Calculated properties

According to PBE+U, CrVO4 in I41md has a formation energy of -2.30 eV/atom. According to PBE, KAs4O6Br in P6/mmm has an average volume per atom of 19.2 Å³/atom. As measured, it has a volume of 17.91 Å³/atom (diffraction). At the r²SCAN level, trigonal Y2O2S shows a formation energy of -3.52 eV/atom. At the r²SCAN level, Tl2Sr(SeO4)2 in R-3m shows an average volume per atom of 16.4 Å³/atom. According to PBE+U, NiReF6 in I4/m has an average volume per atom of 15.2 Å³/atom. At the PBE level, LaNiO3 in R-3c shows an average volume per atom of 11.5 Å³/atom. When it is measured, the volume is 11.25 Å³/atom (diffraction). At the r²SCAN level, Sr2N3 in P1 shows an average volume per atom of 16.3 Å³/atom. According to HSEsol, Tl2Cu2SnS4 in C222 has a computed bandgap energy of 0.75 eV. In experiments on Tl2Cu2SnS4 (Ibam), the band gap is 1.4 eV (powder). At the r²SCAN+rVV10 level, MnSe2 in Pnnm shows an average volume per atom of 21.9 Å³/atom. Experiment gives MnSe2 (Pa-3) a volume of 22.02 Å³/atom (diffraction). According to PBE, YH in P-3m1 has a formation energy of -0.48 eV/atom. At the PBE level, Li5Sb in P6/mmm shows a density of 2.47 g/cc, an E_coh of 2.21 eV/atom and a N(E_F) of 0.11 per eV per atom. At the r²SCAN level, BaAlSn in P63/mmc shows an average volume per atom of 32.6 Å³/atom. At the r²SCAN+rVV10 level, CsLaS2 in R-3m shows an average volume per atom of 32.3 Å³/atom. According to r²SCAN+U, Mg2NiCo2O5 in P-1 has a maximum local magnetic moment of 2.61 μB, a saturation magnetization of 0.74 T and a min(E_non-FM) − E_FM of -33 meV per magnetic atom. According to PBE, LaCo2 in Cmcm has a density of 8.59 g/cc, a formation energy with respect to competing phases of 64 meV/atom, an E_coh of 4.77 eV/atom and a N(E_F) of 0.90 per eV per atom. According to r²SCAN+rVV10, Ta2S4I in P-3m1 has an average volume per atom of 22.1 Å³/atom. According to r²SCAN, ThCo4Ni in P-6m2 has an average volume per atom of 14.0 Å³/atom. According to r²SCAN, Li2Mn3CuP3 in P4/nmm has a maximum local magnetic moment of 3.79 μB, a saturation magnetization of 0.00 T and a min(E_non-FM) − E_FM of -497 meV per magnetic atom. According to r²SCAN+rVV10, TaBS in P63/mmc has an average volume per atom of 13.9 Å³/atom. At the r²SCAN level, KNiO3 in P63/mmc shows a maximum local magnetic moment of 0.24 μB, a saturation magnetization of 0.17 T, a spin polarization ratio at the Fermi energy (absolute value) of 100 % and a min(E_non-FM) − E_FM of 7 meV per magnetic atom. According to r²SCAN+U, from the elastic constants, FeCr(BO3)2 in R-3 has a v_L (polycrystal) of 9.17 km/s, a transverse elastic wave velocity v_t of the polycrystalline material of 5.18 km/s and an elastic Debye temperature of 819 K. According to r²SCAN, Be3BC in R-3m has a rigidity modulus of 197.9 GPa and a Young's modulus (Y) of 446 GPa. At the r²SCAN+rVV10 level, AlReCl8 in Cmcm shows an average volume per atom of 25.8 Å³/atom. At the r²SCAN level, LaAg4F12 in Im-3 shows a formation energy of -1.97 eV/atom.